DFT results

crystal; symmetry; system; functional; remark; result; measured
TiMoAlC; P-3m1; -; r2SCAN; -; ΔHf -0.54 eV per atom; -
MgVSe₂; C2/m; -; LDA; -; computed bandgap energy 0.00 eV; -
TiSi₃VC₅; P3m1; -; r2SCAN; -; V/N 11.1 Å3/atom; -
La₂Al₂Pb₃Ge; P3m1; -1.6% uniaxial deformation along [112̄0]; PET-OMAD-S (machine-learned potential); -; V/N 27.6 Å3/atom; -
HfSn₂PtSe₈; P2/m; -; HSE06+D3; -; computed smallest valence-to-conduction band gap at the same k-point 1.037 eV; -
Cu₂CoAl₄; P4/mmm; -; MACE-MPA-0 (machine-learned potential); -; lowest zone-center optical phonon frequency (negative if imaginary) 93.12 cm-1; -
Na₅CuN₂; I4/mmm; +1% uniaxial deformation along [001]; r2SCAN; -; "average DOS within approximately ±0.2 eV of the Fermi level 0.382 states/eV per atom; strain-induced change in total energy 0.821 meV per atom; stress along the uniaxial loading direction (positive for tension) 1.109 GPa"; -
ScMn₆Al₂Ge₄; P6̄m2; ferromagnetic order; PBEsol; -; V/N 13.5 Å3/atom; -
LaAuIn₅; P4/mmm; -; rev-vdW-DF2; doubtful: it includes the strain energy of another functional's geometry; ΔHf -0.36 eV per atom; -
Sc₄CAs₂; I4/mmm; -; r2SCAN; -; computed bandgap energy 0.00 eV; -
CuHf; Pm3̄m; -; r2SCAN; doubtful; magnetization M 0.00 μB/atom; -
MgNi2; Pnma; -; r2SCAN; -; V/N 12.3 Å3/atom; MgNi2 (P63/mmc): volume 13.29 Å³/atom (diffraction)